First-principles data

compound; functional; mean atomic volume [Å^3/atom]; lab value
defect chalcopyrite ZnIn2Se4; DFT (r2SCAN); 27.5; volume = 26.60 Å³/atom (diffraction)